Computed values

Crystal; Symmetry; Case; Theory; Remark; Result; lab value
tetragonal N2 Ti1 Zn1; I4̄2d; neutral interstitial fluorine (Fᵢ), 40-atom supercell; DFT-LDA; doubtful; "total spin magnetic moment of the cell 0.479 μ_B; largest on-site spin moment 0.060 μ_B"; -
rhombohedral Cl6 Cu2 Mo1; R3; -; HSE06+D3(BJ); -; net magnetization 0.22 Bohr magnetons per atom; -
orthorhombic S1 Se1 W1; Pnnm; ultrathin sheet, 3-layer; rev-vdW-DF2; doubtful; conduction-band effective mass 0.56 m_e; -
tetragonal Nb1 W8; I4/mmm; -; r2SCAN meta-GGA; -; density of electronic states g(E) within roughly 0.2 eV on either side of the Fermi level 0.383 states/eV per atom; -
Ta4TiNb4; Fmmm; -; PET-MAD-S 1.6 (machine-learned potential); -; "modulus of rigidity (Hill average) 18.27 GPa; Young's modulus (Voigt–Reuss–Hill average) 52.17 GPa; largest normal-mode wavenumber at the simulation cell's Brillouin-zone center 186.3 cm-1; mixing energy relative to Ta₅Nb₄ and Ti₅Nb₄ in the Fmmm structure -5.544 meV atom⁻¹; ν_VRH 0.428; longitudinal sound velocity v_l (polycrystalline) 3.520 km s⁻¹"; -
tetragonal As2 In4 P1 Sb1; P4̄m2; substitutional carbon on the phosphorus site (C_{P}), 1 of 4 replaced; r2SCAN meta-GGA; -; "unit cell dimension a 4.301 Å; c 12.34 Å; average distance from the dopant site to its 4 nearest neighbors 2.245 Å; ΔV_atom/V_atom -2.779 %"; -
CaRhPtGa2; P4/nmm; -; PBEsol+DMFT; -; "largest local d moment surviving at long times in the paramagnet 0.000 μ_B; instantaneous d-shell moment (maximum over sites) 1.121 μ_B; quasi-particle mass in units of the bare band mass 1.024"; -
D019 Ti₃In; P6₃/mmc; substitutional zirconium on the indium site (Zr_{In}), Zr doping level: 25%; AM05; -; density of electronic states g(E) within roughly 0.4 eV on either side of the Fermi level 1.245 states/eV per atom; -
hexagonal Al3 Ir2 Pd1 Zr3; P6̄2m; -; DFT-LDA; -; calculated electronic band gap 0.00 eV; -
Lu2Cu2Co2AsP3; C2; -; r2SCAN meta-GGA; -; "density of electronic states g(E) within roughly 0.4 eV on either side of the Fermi level 0.342 states/eV per atom; mixing energy relative to LuCuCoP₂ and LuCuCoAs₂ in the I4̄m2 structure 5.250 meV atom⁻¹"; -
Pb2HgS3; C2/m; (010) surface, 14.8 Å film; r2SCAN meta-GGA; -; electron affinity (EA) 4.19 eV; -
orthorhombic Li1 O2; Pbca; -; SevenNet-0 (machine-learned potential); -; volume 10.3 Å³/atom; Li1 O2 (Fm-3m): volume 8.59 Å³/atom (diffraction)